DFT results

Calculations on NaOH [Pbcm] with r2SCAN yield a volume of 9.5 Å³/atom. Experimentally, NaOH (P21/m) has a volume of 10.98 Å³/atom (diffraction).

With r2SCAN, we obtain for Nb<sub>2</sub>MoZn<sub>6</sub> [P-3m1] a volume of 14.4 Å³/atom.

With r2SCAN+rVV10, we obtain for PdGeS<sub>3</sub> [C2/m] (spin polarization neglected) a volume of 21.4 Å³/atom.

Calculations on Y<sub>3</sub>MoN<sub>5</sub> [P-1] with r2SCAN yield a volume of 14.9 Å³/atom.

Calculations on YTaF<sub>8</sub> [P2<sub>1</sub>] with r2SCAN+rVV10 yield a volume of 12.8 Å³/atom.

With r2SCAN, we obtain for SrCuScF<sub>6</sub> [P2<sub>1</sub>] a volume of 13.7 Å³/atom.

Calculations on Au2VSb [P-1] with r2SCAN+rVV10 yield a volume of 19.2 Å³/atom.

With r2SCAN+U, we obtain for RbCuCoO<sub>2</sub> [Fmmm] a volume of 17.6 Å³/atom.

Calculations on Y<sub>3</sub>NiBSe<sub>7</sub> [P6<sub>3</sub>] with r2SCAN yield a volume of 22.0 Å³/atom.

Calculations on YCF<sub>7</sub> [I4/mcm] with r2SCAN+rVV10 yield a volume of 10.7 Å³/atom.

Calculations on MgTi<sub>2</sub>Au [P2<sub>1</sub>] with r2SCAN yield a volume of 17.7 Å³/atom.

Calculations on Nb<sub>3</sub>V<sub>2</sub>Ge [C2/c] with r2SCAN yield a volume of 15.9 Å³/atom.

With r2SCAN+rVV10, we obtain for Ru2O3(SO3) [P21] a volume of 11.7 Å³/atom.

Calculations on In<sub>2</sub>TeSe<sub>5</sub> [P1] with r2SCAN+rVV10 yield a volume of 28.7 Å³/atom.

With r2SCAN+rVV10, we obtain for NaBaB<sub>11</sub>C [Imm2] a volume of 10.3 Å³/atom.

Calculations on Ba<sub>2</sub>Sb<sub>2</sub>Te<sub>5</sub> [P2<sub>1</sub>2<sub>1</sub>2<sub>1</sub>] with HSEsol yield a volume of 35.4 Å³/atom.